DFT results

* Pt-Au compound PtAu₅ (C2/m), at p = 4 GPa: r²SCAN+SOC density of states within about 0.2 eV of the Fermi level 0.344 states/eV per atom
* ScK₂CsP₂O₈ (P3̄m1): r²SCAN+rVV10 calculated smallest direct gap 4.890 eV
* cadmium aluminum fluoride CdAlF₆ (R3̄): r²SCAN mean distance to the nearest neighbour 1.846 Å, mean distance from the Al site to its 6 nearest neighbours 1.799 Å
* Ti-Ta-W compound TiTa₂W₃ (P3̄m1): rev-vdW-DF2 density of states within about 0.2 eV of the Fermi level 1.055 states/eV per atom
* AlInZnSe₃S (P1): DD-RSH-CAM calculated band gap 3.06 eV
* zinc blende ZnO, ε_[001] = -2.4%, uniaxial: mBEEF (remark: doubtful: the cell isn't fully relaxed) volume 12.1 Å³/atom; vs measured: unstrained ZnO (P63mc): volume 11.90 Å³/atom (293 K, diffraction)
* calcium lanthanum niobium oxide Ca₂LaNbO₆ (C2/m): r²SCAN mean distance from the Ca site to its 5 nearest neighbours 2.381 Å
* Ca-La-Ir compound CaLa₂Ir (R3m): r²SCAN+SOC volume 38.0 Å³/atom
* rubidium vanadium bromide RbVBr₆ (C2/m): HSE06 calculated band gap 1.38 eV
* Zn₅S₄Te (P3m1): PBEsol volume 20.8 Å³/atom
* Zn2Si (Fm-3m), +2% biaxial strain in the (001) plane: OFR2 calculated band gap 0.00 eV
* SnAg₂TeO₆ (R3): MACE-MPA-0 (machine-learned potential) (remark: doubtful: the cell is unstable against strain in DFT) elastic constant C11 160.7 GPa, elastic constant C12 84.31 GPa, elastic constant C13 46.13 GPa, elastic constant C33 88.85 GPa, elastic constant C44 -8.30 GPa
* Ti₄C₂PSe (P6̄m2): MACE-MPA-0 (machine-learned potential) volume 13.0 Å³/atom
* BSiPN₄ (R3): optPBE-vdW (remark: without LO-TO splitting) top optical phonon 1348 cm-1
* GaIn₃AsPSb₂ (Cm): HSE06 energy of mixing from In3GaAs2Sb2 and In3GaP2Sb2 in the Cm structure -0.596 meV/atom
* PtB (I4/mmm): LDA (VWN) density of states within about 0.2 eV of the Fermi level 0.095 states/eV per atom
* barium titanium niobium oxide BaTiNb₂O₈ (P3̄m1), ε_[112̄0] = +3%, uniaxial: r²SCAN mean transverse strain -1.082 %
* SnInCdMgSr (C2): LDA (remark: doubtful: it includes the strain energy of another functional's geometry) energy of mixing from SrMg2InSn and SrCd2InSn in the I4mm structure -15.70 meV/atom
* cadmium strontium arsenide Cd₂SrAs₂ (P3̄m1): PBEsol calculated smallest direct gap 0.193 eV
* Pb3GeTe8 (P422): PBEsol energy of formation -0.13 eV/atom
* Al6As5Sb (Pmm2): PBEsol bulk modulus 68 GPa
* CdHgTe2 (R3m): r²SCAN volume 35.4 Å³/atom
* HgCd₃S₂Se₂ (R3m), under biaxial strain of +1% in the (101̄0) plane: Stillinger-Weber (force field) volume 26.6 Å³/atom
* CdAu₂SiTe₄ (I4̄): PBEsol volume 30.1 Å³/atom